With DFT (PBEsol), we obtain for B$_6$As$_5$Sb in Cm, monoclinic a mean distance from the As site to its 4 nearest neighbours of 2.086 Å.
With BEEF-vdW, we obtain for NiSeO in P2$_1$3, cubic a volume of 14 Å³ per atom.
Calculations on Ba$_2$BiTaO$_6$ in C2/m, monoclinic with PET-MAD-S 1.6 (machine-learned potential) yield a volume of 16 Å³ per atom.
Calculations on Zr$_3$Hf$_5$Si$_8$ in Pm, monoclinic with r2SCAN meta-GGA yield a mean distance from the Hf site to its 7 nearest neighbours of 2.756 Å.
Calculations on Mg$_2$Sc$_2$Pd$_3$Pt$_9$ in Cm, monoclinic (Cm ordering, 42% unlike pairs) with PET-OMAD-S (machine-learned potential) (remark: without LO-TO splitting) yield a highest zone-center phonon frequency of 284 cm⁻¹.
With PET-OMat-S (machine-learned potential), we obtain for AlMnSb2O8 in Cmmm a volume of 11 Å³ per atom.
With MS2, we obtain for Zr$_3$PtNiZnAl$_3$ in P$\bar{6}$, hexagonal a calculated band gap of 0.0 eV.
With PET-OMat-S (machine-learned potential), we obtain for Cd4Se2STe in Cm a volume of 30 Å³ per atom.
Calculations on RTP (RbTiPO$_5$) (under 10 GPa pressure) with r2SCAN meta-GGA (remark: doubtful) yield a mean electron effective mass of 2.14 electron masses.
With MACE-MPA-0 (machine-learned potential), we obtain for SrIr2O6 in P-31m a shear modulus (Hill average) of 29.95 GPa, a Young's modulus (Hill average) of 80.17 GPa, an elastic constant C11 of 168.8 GPa, an elastic constant C12 of 101.2 GPa, an elastic constant C13 of 51.43 GPa and an elastic constant C33 of 81.52 GPa.
With WC, we obtain for CdZnSeTe in R3m, rhombohedral a formation energy of -0.4 eV per atom.
Calculations on YZnAsO in P4/nmm, tetragonal with DFT-LDA yield a mean electron effective mass of 0.26 electron masses.
With DFT (PBEsol), we obtain for MgTlO$_6$Br in P312, trigonal (remark: without LO-TO splitting) a highest zone-center phonon frequency of 609 cm⁻¹.
With DFT (PBEsol), we obtain for La$_3$Cu$_4$Ga$_4$ in I$\bar{4}$3m, cubic a formation energy of -0.4 eV per atom.
Calculations on NaIn2TiCl6 in R-3 with BLYP yield a net magnetic moment of 0.1 μB per atom.
With MACE-MPA-0 (machine-learned potential), we obtain for FeZn$_6$ in Fm$\bar{3}$m, cubic a longitudinal speed of sound in a polycrystal of 4.475 km/s, a transverse speed of sound in a polycrystal of 2.357 km/s and an elastic Debye temperature of 318.6 K.
With HSE06 hybrid DFT, we obtain for Ti$_2$TaIr in Ama2, orthorhombic a calculated band gap of 0.0 eV.
Calculations on Na$_2$LuScTe$_4$ in P2/m, monoclinic with DFT (PBEsol) yield a mean distance from the Lu site to its 6 nearest neighbours of 2.993 Å.
Calculations on SrMgPd$_2$Cd in I$\bar{4}$m2, tetragonal with DFT (PBEsol) yield a formation energy of -0.5 eV per atom.
Calculations on KCrSe2 in R-3m with HSE06 hybrid DFT yield a calculated band gap of 1.7 eV.
With DFT (PBEsol), we obtain for HgAlBSnO6 in R3 a lattice constant a of 5.117 Å, a lattice constant c of 15.65 Å, a density of 6.362 g/cm³ and a mean distance to the nearest neighbour of 1.678 Å.
With vdW-DF2, we obtain for LaFe3Ge2 in P63/mmc (spins ferromagnetic) a volume of 18 Å³ per atom.
Calculations on Ge7Se6Te in C2/m with DFT-LDA (remark: doubtful: it includes the strain energy of another functional's geometry) yield a formation energy of -0.2 eV per atom.
Calculations on Nb3MoAs6 in Cm with TASK yield a density of states within about 0.2 eV of the Fermi level of 0.339 states/eV per atom.
Calculations on Pd5AuSb3 in P63/mcm (at 2.5 GPa) with HSE06 hybrid DFT yield a volume of 17 Å³ per atom.
In the lab, unstrained Ba2YNbO6 (Fm-3m) shows a highest zone-centre phonon of 806 cm⁻¹ (powder, Raman). With DFT (PBEsol), we obtain for Ba2YNbO6 in Fm-3m (+1% uniaxial strain along [111], other dimensions held) (remark: without LO-TO splitting) a highest zone-center phonon frequency of 794 cm⁻¹.
Calculations on Sc$_5$Pt$_4$Hg in P4/mmm, tetragonal with MS-PBEl yield a calculated band gap of 0.0 eV.
With DFT (PBEsol), we obtain for In$_5$GaSb$_6$ in C222, orthorhombic (biaxially strained by +3% in the (010) plane) an energy relative to the unstrained cell of 10.25 meV/atom and a mean in-plane stress, positive in tension of 1.631 GPa.
Calculations on NbMoCr$_2$C$_2$ in Pm, monoclinic with r2SCAN meta-GGA yield an elastic Debye temperature of 622.7 K.
With rev-vdW-DF2, we obtain for Ti$_2$SnZrS$_8$ in P3m1, trigonal a calculated band gap of 0.2 eV.
With DFT (PBEsol), we obtain for PbCdSTe in R3m (-3% biaxial strain in the (0001) plane) an energy relative to the unstrained cell of 13.34 meV/atom and a mean in-plane stress, positive in tension of -2.671 GPa.
Calculations on Zn$_2$GeSiP$_4$ in I$\bar{4}$, tetragonal with r2SCAN meta-GGA yield a formation energy of -0.3 eV per atom.